Simulation summary

WC gives rock-salt ScSe (Fm-3m) a DOS within ~0.4 eV of E$_F$ of 0.660 states/eV per atom.

GGA-PBEsol predicts that a Li dopant on a Zn site in trigonal BaMgZn$_2$Ga$_2$ (No. 164) (1 in 18) has a DOS within ~0.4 eV of E$_F$ of 0.446 states/eV per atom.

GAM predicts that the (010) surface of RbAu2PSe4 (I222) (12.0 Å film) has a computed lowest direct band-gap energy E$_{dir}$ of 1.780 eV.

HSE predicts that rhombohedral LuBiO$_2$(11$\bar{2}$0) (No. 166) (6.8 Å film) (remark: doubtful) has a computed VBM–CBM gap of 0.40 eV.

TM predicts that Nb2MoN3 (P-6m2) has a DOS within ~0.4 eV of E$_F$ of 0.416 states/eV per atom.

vdW-DF predicts that orthorhombic NbW$_3$Se$_8$ (No. 44) has a DOS within ~0.4 eV of E$_F$ of 0.289 states/eV per atom.

rev-vdW-DF2 gives the (001) surface of Ba4AgGe (C2/c) (12.3 Å film) a DOS within ~0.2 eV of E$_F$ of 1.063 states/eV per atom.

PET-OMat-S (machine-learned potential) gives tetragonal FePd$_3$ (No. 139) a formation energy per atom of -0.11 eV atom⁻¹. In experiments on FePd3 (Pm-3m), the formation enthalpy is -63.99 kJ/mol (high-temperature direct synthesis calorimetry).

RS-DDH gives Mg2GaAl3O8 (R3m) a computed VBM–CBM gap of 6.71 eV.

HSEsol predicts that orthorhombic Rb$_2$TiF$_5$(010) (No. 71) (6.3 Å film) has a computed VBM–CBM gap of 1.68 eV.

SG4 gives the (100) surface of Au4Ag3Sn2 (C2/m) (8.7 Å film) (remark: doubtful: the cells may differ in a second way, such as a distortion that only some of them made, so their differences needn't come from the stated change) a DOS within ~0.2 eV of E$_F$ of 0.279 states/eV per atom.

HSE predicts that Ge substituting for In in AgInTe2 (I-42d) (25% Ge) has a computed HOMO-LUMO energy gap ΔE$_{HL}$ of 0.000 eV.

HSE06+D3(BJ) gives the neutral S vacancy (site 2 of 3) in monoclinic Hf$_4$S$_3$Se$_4$Te (No. 6) (24-atom cell, from the pure elements) (remark: doubtful: it includes the strain energy of another functional's geometry) a formation energy of 5.07 eV.

HSE predicts that tetragonal Ba$_2$La$_4$As$_3$N$_2$(101) (No. 139) (9.5 Å film) has a workfunction of 2.22 eV.

r²SCAN+rVV10 predicts that a Mn dopant on a Mo site in Chevrel-phase Mo$_3$Te$_4$ (1 in 12) has a substitutional energy of 0.53 eV.

r²SCAN gives FePtNi2 (Pm) a DOS within ~0.4 eV of E$_F$ of 0.766 states/eV per atom, a spin polarization ratio near the Fermi energy of -59.93 % and a maximum local spin moment of 3.259 μ_B.